Computed values

[DFT-PBEsol] tetragonal Co3PtNi2 (No. 141), biaxial ε_∥ = +1.2%, (001) plane: lattice parameter a = 3.628 Å, unit-cell edge length c = 20.72 Å, ρ = 11.91 g/cm^3, ⟨d_NN⟩ = 2.469 Å, d_min(Pt–first shell) = 2.538 Å, maximum distance from Pt to its first-shell neighbors = 2.565 Å
[DFT-HSE06] triclinic Al5GaN5As (No. 1), biaxial ε_∥ = -2.4%, (001) plane: lattice parameter a = 4.499 Å, lattice constant b = 5.458 Å, unit-cell edge length c = 6.569 Å, ρ = 4.109 g/cm^3, ⟨d_NN⟩ = 1.922 Å, d_min(N–first shell) = 1.867 Å
[HSE06+D3] trigonal InGa7Se5S3 (No. 156): lattice parameter a = 3.728 Å, unit-cell edge length c = 32.43 Å, ρ = 4.654 g/cm^3, ⟨d_NN⟩ = 2.433 Å, d_min(S–first shell) = 2.373 Å, maximum distance from S to its first-shell neighbors = 2.483 Å
[HSE06+D3] monoclinic Sr2CaBr6 (No. 12), -0.75% [001] uniaxial strain: lattice parameter a = 17.52 Å, lattice constant b = 4.548 Å, unit-cell edge length c = 7.794 Å, ρ = 3.717 g/cm^3, ⟨d_NN⟩ = 2.971 Å, d_min(Ca–first shell) = 2.922 Å
[DFT-r2SCAN] monoclinic Sn2Ge3Se2Te3 (No. 12): lattice parameter a = 14.16 Å, lattice constant b = 4.231 Å, unit-cell edge length c = 10.40 Å, ρ = 6.043 g/cm^3, ⟨d_NN⟩ = 2.871 Å, conventional-cell β = 118.5 deg
[DFT-r2SCAN] orthorhombic PdAg2Se (No. 63), biaxial ε_∥ = -1.5%, (001) plane: lattice parameter a = 8.035 Å, lattice constant b = 6.139 Å, unit-cell edge length c = 5.979 Å, ρ = 9.034 g/cm^3, ⟨d_NN⟩ = 2.534 Å, d_min(Pd–first shell) = 2.432 Å
[DFT-PBEsol] monoclinic MoIrCo (No. 11): lattice parameter a = 4.592 Å, lattice constant b = 4.214 Å, unit-cell edge length c = 4.651 Å, ρ = 14.69 g/cm^3, ⟨d_NN⟩ = 2.556 Å, conventional-cell β = 119.3 deg
[rVV10] triclinic C27H22N2O (No. 2), at p = 2 GPa: lattice parameter a = 6.955 Å, lattice constant b = 10.11 Å, unit-cell edge length c = 12.49 Å, ρ = 1.550 g/cm^3, ⟨d_NN⟩ = 1.149 Å, d_min(C–first shell) = 1.081 Å; vs measured: C27H22N2O (P-1): a = 7.498, b = 10.505, c = 12.782 Å (single crystal, 110 K, single-crystal X-ray diffraction, on the paper's own axes)
[DFT-r2SCAN] orthorhombic NiAuIn (No. 74), +1.6% [010] uniaxial strain: lattice parameter a = 5.528 Å, lattice constant b = 6.751 Å, unit-cell edge length c = 5.930 Å, ρ = 11.12 g/cm^3, ⟨d_NN⟩ = 2.637 Å, d_min(Au–first shell) = 2.637 Å
[r²SCAN+D3(BJ)] Ti3ZrS3Se5 (Cm), at 2 GPa: lattice parameter a = 23.85 Å, lattice constant b = 3.526 Å, unit-cell edge length c = 6.101 Å, ρ = 4.858 g/cm^3, ⟨d_NN⟩ = 2.479 Å, d_min(S–first shell) = 2.413 Å
[DFT-PBEsol] tetragonal Ti8CoPd3 (No. 123), biaxial ε_∥ = +3%, (110) plane: lattice parameter a = 3.038 Å, unit-cell edge length c = 20.27 Å, ρ = 6.767 g/cm^3, ⟨d_NN⟩ = 2.654 Å, d_min(Co–first shell) = 2.548 Å, maximum distance from Co to its first-shell neighbors = 2.653 Å
[DFT-r2SCAN] PbTaNbV2O11 (R3m), +1% biaxial strain in the (0001) plane: lattice parameter a = 5.622 Å, unit-cell edge length c = 27.01 Å, ρ = 5.114 g/cm^3, ⟨d_NN⟩ = 1.810 Å, d_min(Ta–first shell) = 1.939 Å, maximum distance from Ta to its first-shell neighbors = 2.015 Å
[DFT-r2SCAN] orthorhombic Ta11Cr (No. 65), biaxial ε_∥ = +0.8%, (001) plane: lattice parameter a = 4.671 Å, lattice constant b = 13.98 Å, unit-cell edge length c = 6.496 Å, ρ = 15.98 g/cm^3, ⟨d_NN⟩ = 2.794 Å, d_min(Cr–first shell) = 2.747 Å
[DFT-PBEsol] tetragonal Sr2IrCoSi2 (No. 115): lattice parameter a = 3.976 Å, unit-cell edge length c = 8.634 Å, ρ = 5.870 g/cm^3, ⟨d_NN⟩ = 2.608 Å
[r²SCAN+rVV10] rhombohedral SnGe6Se3Te4 (No. 160): lattice parameter a = 4.107 Å, unit-cell edge length c = 74.39 Å, ρ = 5.966 g/cm^3, ⟨d_NN⟩ = 2.776 Å, d_min(Se–first shell) = 2.681 Å, maximum distance from Se to its first-shell neighbors = 3.107 Å
[DFT-r2SCAN] tetragonal WCr4 (No. 87): lattice parameter a = 6.497 Å, unit-cell edge length c = 2.910 Å, ρ = 10.59 g/cm^3, ⟨d_NN⟩ = 2.486 Å